According to PBEsol, ordered InGa0.5Al0.5S3 (P-6m2) (at 2 GPa) (remark: doubtful) has a m_h* (harmonic average over directions) of 0.813 mₑ.
According to MACE-MPA-0 (machine-learned potential), Co3LaB (Pm-3m) has a G_H of 41.92 GPa, a Hill-averaged Young's modulus of 114.7 GPa, a c11 of 252.7 GPa, a c12 of 90.60 GPa, a c44 of 26.06 GPa and a Poisson's ratio ν_H in the Hill approximation of 0.368.
According to PBEsol, SrZrO3 (Cmcm) (-2.25% biaxial strain in the (001) plane) has a V/N of 13.4 Å³/atom. In experiments on unstrained SrZrO3 (Pnma), the volume is 13.79 Å³/atom (diffraction).
According to SevenNet-0 (machine-learned potential), Y2InGaO6 (P-6m2) (+0.5% biaxial strain in the (10-10) plane) has an elastic strain energy of 0.420 meV/atom and an average in-plane stress (σ_xx + σ_yy)/2 (tensile > 0) of 0.978 GPa.
According to PBEsol, Cs2Cu2TiSe4 (P42/mcm) (-2% biaxial strain in the (001) plane) has a V/N of 25.8 Å³/atom. Experimentally, unstrained Cs2Cu2TiSe4 (P42/mcm) has a volume of 27.08 Å³/atom (153 K, diffraction).
According to GFN1-xTB (tight binding), ZrS2 (P21/c) (-2.4% biaxial strain in the (001) plane) has a theoretical bandgap energy of 0.68 eV. As measured, unstrained ZrS2 (phase not stated) has a band gap of 1.68 eV (single crystal, 298 K, indirect, E perpendicular to c, optical transmission).
According to PBE+D3(BJ), Al3B5N8 (P3m1) (at 3 GPa) has a V/N of 9.4 Å³/atom.
At the Tersoff (force field) level, ordered Si0.5Ge0.5 (P-6m2) (+1.6% uniaxial strain along [11-20]) shows an elastic strain energy of 2.416 meV/atom and a uniaxial tensile stress (negative in compression) of 2.284 GPa.
At the LDA (VWN) level, a 2D sheet of TiSnS2Se2 (on the lattice of HfSnS2Se2) shows a theoretical bandgap energy of 0.00 eV.
At the TPSS level, SnPtS4 (P3m1) (remark: doubtful: it includes the strain energy of another functional's geometry) shows an enthalpy of formation of -0.36 eV per atom.
At the r2SCAN level, Cd2ZnS2Se (I-4m2) (remark: without LO-TO splitting) shows a top zone-centre optical mode of 298 cm^-1.
According to PET-OMat-S (machine-learned potential), PbSnSSe (Pmm2) (-0.75% biaxial strain in the (001) plane) has an elastic strain energy of 0.749 meV/atom and an average in-plane stress (σ_xx + σ_yy)/2 (tensile > 0) of -0.571 GPa.
According to GW (G₀W₀@PBE), MgTiO3 (P4mm) has a theoretical bandgap energy of 4.48 eV. In experiments on MgTiO3 (geikielite, R-3), the band gap is 3.7 eV.
According to r2SCAN, cubic PbHfO3 (Pm-3m) (started as Pm-3m) (remark: doubtful: it includes the strain energy of another functional's geometry) has an enthalpy of formation of -2.71 eV per atom.
At the MEAM (force field) level, CsCl-type TiCo (-0.75% uniaxial strain along [111]) shows an elastic strain energy of 0.682 meV/atom and a uniaxial tensile stress (negative in compression) of -2.340 GPa.
At the LAK level, CoCu (P-6m2) shows a density of electronic states g(E) within roughly 0.2 eV on either side of the Fermi level of 0.426 states/eV per atom, a ⟨v_F⟩ of 5.766 10⁵ m/s, a near-E_F spin polarization of -37.57 % and a largest atomic spin magnetic moment of 1.988 μB.